First-principles data

compound	symmetry	case	theory	remark	result	measured
tetragonal Zr2CO	P4mm	-	vdW-DF-cx	doubtful: it includes the strain energy of another functional's geometry	enthalpy of formation -1.9 eV per atom	-
trigonal Lu2S2Te	P-3m1	-	DFT-LDA	-	enthalpy of formation -1.8 eV per atom	-
orthorhombic Mg2Cd3S4Se	Imm2	+0.75% equibiaxial strain in (001)	hybrid DFT (HSE06)	-	calculated direct gap Eg,dir 2.663 eV	-
cubic Zr2MoAu	Fm-3m	-	EAM (force field)	-	atomic volume 20 Å³/atom	-
orthorhombic Cu2SiS3	Cmc21	-	hybrid DFT (HSE06)	-	calculated direct gap Eg,dir 2.608 eV	Cu2SiS3 (Cc): band gap 2.56 eV (powder)
Be3Zn5S7Se	P3m1	-	DFT (r2SCAN)	-	atomic volume 18 Å³/atom	-
rhombohedral Mg2CdHg4S7	R3m	+0.5% equibiaxial strain in (0001)	hybrid DFT (HSE06)	-	wavenumber of the lowest-lying optical phonon at the Brillouin zone centre (negative if imaginary) 18.86 1/cm	-
tetragonal Ti8NbVCo2	I4/mmm	+2% equibiaxial strain in (001)	hybrid DFT (HSE06)	-	density of states N(E) averaged over approximately EF ± 0.4 eV 1.127 states/eV per atom	-
tetragonal CsKNa2Te2	P4mm	-	DFT (PBEsol)	-	static dielectric constant ε0 10	-
hexagonal LiBeAs	P63/mmc	-	PET-OMat-S (machine-learned potential)	-	elastic constant C11 54.99 GPa; elastic constant C12 111.7 GPa; elastic constant C13 41.90 GPa; elastic constant C33 109.6 GPa; elastic constant C44 -9.78 GPa	-
cubic MgHfIrZn	F-43m	-	r²SCAN-L	-	density of states N(E) averaged over approximately EF ± 0.2 eV 0.537 states/eV per atom; Fermi-surface average of vF 4.996 10⁵ m/s	-
hexagonal Mg3CuAl3Ge2	P-62m	-	PET-MAD-S 1.6 (machine-learned potential)	without LO-TO splitting	highest phonon wavenumber at q = 0 (without LO–TO splitting) 335 1/cm	-
orthorhombic LaYO3	Pnma	-	DFT (r2SCAN)	-	wavenumber of the lowest-lying optical phonon at the Brillouin zone centre (negative if imaginary) 64.31 1/cm; ε∞ (isotropic average) 4.247; directionally averaged long-wavelength refractive index 2.061	-
hexagonal VCrIr3Mn3	P-6m2	-	hybrid DFT (HSE06)	doubtful: a missing or small moment may come from starting with too little spin, or none	enthalpy of formation 0.8 eV per atom	-
tetragonal TiTa2N	P4/nmm	-	DFT-LDA	-	enthalpy of formation -1.0 eV per atom	-
trigonal YBiCu2O4	P-3m1	1/1 SL	SevenNet-l3i5+D3(BJ) (machine-learned potential)	-	bulk modulus B 107 GPa	-
tetragonal SrAgPO4	I-4	-	AM05	-	me* 0.57 m_e	-
rhombohedral ordered HgS0.2Te0.8	R3m	-	Stillinger-Weber (force field)	-	wavenumber of the lowest-lying optical phonon at the Brillouin zone centre (negative if imaginary) 22.14 1/cm	-
orthorhombic La3ScS4	Cmmm	-	DFT (PBEsol)	-	density of states N(E) averaged over approximately EF ± 0.2 eV 0.524 states/eV per atom; G_Hill 41.76 GPa; Young's modulus (Voigt–Reuss–Hill average) 108.8 GPa; Poisson's ratio (Voigt–Reuss–Hill average) 0.303; longitudinal sound velocity vl (polycrystalline) 5.221 km/s; transverse wave speed cT in a polycrystalline solid 2.777 km/s	-
tetragonal copper indium sulfide	P-4m2	constrained to the CuInSe2 lattice	hybrid DFT (HSE06)	-	calculated direct gap Eg,dir 0.808 eV	unstrained CuInS2 (chalcopyrite, I-42d): band gap 1.53 eV (300 K)
rhombohedral Pb5Sn2S5Se2	R3m	-	DFT (PBEsol)	-	elastic constant C44 50.80 GPa; Poisson's ratio (Voigt–Reuss–Hill average) 0.265; longitudinal sound velocity vl (polycrystalline) 3.731 km/s; transverse wave speed cT in a polycrystalline solid 2.110 km/s; Debye temperature from elastic wave velocities 236.2 K	-
orthorhombic Cu2ZnSiS2Se2	Fmm2	-	r²SCAN+D3(BJ)-ATM	-	enthalpy of formation -0.6 eV per atom	-
D03-ordered triiron aluminide	-	+1.2% equibiaxial strain in (111)	MEAM (force field)	-	atomic volume 12 Å³/atom	-
wurtzite cadmium selenide	-	uniaxial [11-20] strain of -2.25%, laterally clamped	SOGGA	-	strain energy 3.804 meV per atom; σ (uniaxial, tension positive) -1.690 GPa	-